Calculated properties

- Pb2Pa2O7 (Fd-3m): r2SCAN compression modulus 115 GPa
- Pt6Ca2Ge (C2/m), (001) facet: r2SCAN vacuum work function 4.94 eV
- CuZn3InS5 (Cm): r2SCAN crystal density 4.39 g/cm3, signed distance to the hull of all other phases (positive above) 24 meV/atom, cohesive energy per atom 3.37 eV per atom
- ZrY4N5 (I4/m), (001) facet: r2SCAN (remark: on (001), N next to Y, H to N and Y) dissociation barrier of adsorbed NH3 (r2SCAN) 0.45 eV, TS energy for NH3 bond scission calculated with the r2SCAN meta-GGA -0.227 eV
- O3-type NaCrS2 (R-3m): HSE06 calculated band gap 2.35 eV
- thorium hexaboride (ThB6) (Pm-3m): r2SCAN calculated band gap 0.00 eV; vs measured: band gap = 0 eV (CaB6 type, a metal, no gap)
- Ga2Au2La (P4/nmm): r2SCAN cell volume per atom 20.8 A^3/atom
- barium calcium tungsten oxide (Ba2CaWO6) (I4/m): TASK TASK-calculated energy separation between the lowest direct gap and the fundamental gap 0.02 eV
- W2MnLiO8 (C2/c): r2SCAN+U cell volume per atom 10.8 A^3/atom
- ferroelectric orthorhombic zirconium(IV) oxide: HSEsol calculated smallest valence-to-conduction band separation at the same k-point 5.68 eV, calculated fundamental gap including spin–orbit effects 5.51 eV, crystal density 6.17 g/cm3, signed distance to the hull of all other phases (positive above) 16 meV/atom; vs measured: ZrO2 (monoclinic, P21/c): smallest direct gap = 5.3 eV (electron energy loss spectroscopy); ZrO2 (phase not stated): band gap = 5.8 eV (gate oxide), density = 6.1 g/cm³ (ceramic, hot isostatically pressed)
- double perovskite lanthanum magnesium titanate: r2SCAN stabilization energy due to electron self-trapping 0.61 eV, electron polaron level below the CBM 1.51 eV
- ZnCuAgSiTe4 (I-4), neutral missing Cu atom, Cu-rich: r2SCAN+rVV10 E_f -0.01 eV
- NbTi2C (C2/m), (101) facet: r2SCAN surface energy per unit area 1.91 J m⁻²
- MoCrO4 (Cmmm): r2SCAN crystal density 5.65 g/cm3, signed distance to the hull of all other phases (positive above) 17 meV/atom, cohesive energy per atom 5.66 eV per atom
- LiCaAlF6 (P-31c): DD-RSH-CAM calculated Eg^dir − Eg (DD-RSH-CAM) 0.05 eV
- Bi2Si3O9 (P63/m): r2SCAN+rVV10 rigidity modulus 49 GPa, tensile modulus 118 GPa
- PdLi2 (P6/mmm): r2SCAN cell volume per atom 13.8 A^3/atom; vs measured: volume = 14.02 Å³/atom (diffraction)
- Cd16Mg7PbSe16S8 (Pm): HSEsol E_f -0.93 eV per atom
- ScSeO3Cl (Pnma), (010) facet: r2SCAN+rVV10 χ (semilocal DFT) 3.54 eV, semi-local DFT ionization potential (IP) 7.90 eV
- NbTiO4 (Cmmm): r2SCAN cell volume per atom 11.2 A^3/atom
- Cu3Te2 (P21/m): r2SCAN E_f -0.06 eV per atom
- Sc4SbS3 (R-3m): r2SCAN calculated band gap 0.00 eV
- anhydrite (anhydrous calcium sulfate): HSE06 calculated band gap 8.09 eV
- ZnBa2O3 (Pnma): r2SCAN compression modulus 84 GPa